Computed values

- SrZn2N2 (P2/m), +0.8% axial strain in the [100] direction: optB88-vdW cell volume per atom 15 Å³/atom
- CoVN2 (R-3m): GGA-PBE electronic density of states near the Fermi level (within about 0.2 eV) 0.528 states/eV per atom, average Fermi velocity 2.664 10⁵ m/s, DOS spin polarization near EF 39.04 %, largest atomic spin magnetic moment 1.051 Bohr magnetons
- LaAlPAs (Pmm2): GGA-PBEsol calculated band gap 0.2 eV
- B2 ScPt (Pm-3m): SevenNet-l3i5 (machine-learned potential) ΔEf -1.2 eV/atom [measured: formation enthalpy -209.6 kJ/mol]
- MgHgSe2 (R3m): RPBE+U cell volume per atom 30 Å³/atom
- MnCoPdNi (Pmmm), -1% (001) biaxial strain: MACE-MPA-0 (machine-learned potential) elastic strain energy 1.703 meV per atom, direction-averaged in-plane stress σip (positive for tension) -2.177 GPa
- Mg2Al5 (C2/m): DFT-LDA average Mg-site bond length (10 nearest neighbors) 2.943 angstrom
- CuAlOSe (R3m): DFT-LDA ΔEf -1.0 eV/atom
- T2-Ta5B2Si (I4/mcm): GGA-PBEsol ΔEf -0.7 eV/atom
- HfZrNb2O8 (Cm): r²SCAN (remark: doubtful: it includes the strain energy of another functional's geometry) ΔEf -3.2 eV/atom
- MnFe2Pd (Pmmm), in the MnFe2Ni lattice: r²SCAN net magnetization 2.3 μ_B/atom
- ordered Ta0.25Nb0.75P (Pm): MACE-MPA-0 (machine-learned potential) (remark: without LO-TO splitting) top zone-centre optical mode 354 cm⁻¹
- ordered InP0.5As0.5 (R3m), -2.4% (0001) biaxial strain: GFN1-xTB (tight binding) cell volume per atom 27 Å³/atom
- BiAlS3 (R3c): PET-OMat-S (machine-learned potential) cell volume per atom 22 Å³/atom
- Tl2SnSe3 (P-1), in the K2SnSe3 lattice: GGA-PBE conduction-band effective mass 0.44 mₑ
- ordered Ge0.5Si1.5C3 (Cm), +2% (001) biaxial strain: AM05 electronic density of states near the Fermi level (within about 0.2 eV) 0.154 states/eV per atom
- ordered Hf0.4Zr0.6S1.4Se0.6 (P3m1): rev-vdW-DF2 conduction-band effective mass 0.62 mₑ
- rock-salt NbC (Fm-3m), +2.25% biaxial strain in the (001) plane, other dimensions held: GGA-PBEsol electronic density of states near the Fermi level (within about 0.2 eV) 0.391 states/eV per atom, average Fermi velocity 7.732 10⁵ m/s
- RuCu2 (Fm-3m): GGA-PBE net magnetization 0.6 μ_B/atom
- La2RuAlO6 (P4/mmm), at 3 GPa: r²SCAN electronic density of states near the Fermi level (within about 0.2 eV) 0.164 states/eV per atom, DOS spin polarization near EF -86.02 %, largest atomic spin magnetic moment 0.760 Bohr magnetons
- InB4Ge (Pmmm): MACE-MPA-0 (machine-learned potential) lowest Γ-point phonon frequency excluding acoustic modes (imaginary reported as negative) -249.3 cm⁻¹
- ordered Sn0.25Si0.75 (R3m), +0.5% axial strain in the [11-20] direction: DFT-LDA (remark: doubtful: the gap is so narrow that the bands may be crossed or inverted) calculated direct band gap 0.245 eV
- SrCaSn2O6 (Fm-3m), at 2.5 GPa: PBE+D3 cell volume per atom 14 Å³/atom
- Na4AgF3Br2 (Immm), -1% axial strain in the [010] direction: PET-MAD-S 1.6+D3(BJ) (machine-learned potential) cell volume per atom 18 Å³/atom